First-principles data

* tetragonal Ce$_2$Pt$_4$Sn$_3$Zn (space group P$\bar{4}$m2): DFT (PBEsol) net magnetic moment μ 0.16 μB per atom
* wurtzite-stannite Cu$_2$MgS$_4$Si, (100) in-plane biaxial strain of -0.75%: hybrid DFT (HSE06) average volume per atom 18.8 Å3/atom [experimental value: unstrained Cu2MgS4Si (Pmn21): volume 18.83 Å³/atom (293 K, diffraction)]
* monoclinic AlCoFe$_2$Sc$_2$ (space group C2/m): TM DOS within ~0.2 eV of E$_F$ 0.735 states/eV per atom, spin polarisation of the electronic states near the Fermi level -6.20 %, maximum local spin moment 1.747 Bohr magnetons
* Sc3S (space group Cmcm), -1.5% uniaxial strain along [010]: r²SCAN-L DOS within ~0.2 eV of E$_F$ 0.973 states/eV per atom
* LiRhNiGa (space group F-43m): DFT (r2SCAN) DOS within ~0.2 eV of E$_F$ 0.342 states/eV per atom, mean magnitude of the group velocity on the Fermi surface 6.061 10⁵ m/s, Voigt–Reuss–Hill shear modulus 71.52 GPa, Hill Young's modulus E$_H$ 186.1 GPa, single-crystal elastic constant C11 223.6 GPa, single-crystal elastic constant C12 122.0 GPa
* NiAs-type titanium monotelluride (space group P6$_3$/mmc): PBEsol+DMFT maximum PM-phase persistent d-shell moment 0.385 Bohr magnetons, largest equal-time local magnetic moment of any d shell 1.768 Bohr magnetons, quasi-particle mass in units of the bare band mass 1.456
* cubic NbW$_2$ (space group Fd$\bar{3}$m): DFT (PBEsol) bulk modulus B 261 GPa
* monoclinic CoHf$_2$Ni$_3$Si$_4$ (space group Cm), shear strain of +0.75% between the [001] and [010] directions: DFT (r2SCAN) average nearest-neighbor distance ⟨d$_{NN}$⟩ 2.356 Å, shortest Ni–X distance (X in the first shell) 2.225 Å, longest Ni–neighbour distance in the first coordination sphere 2.256 Å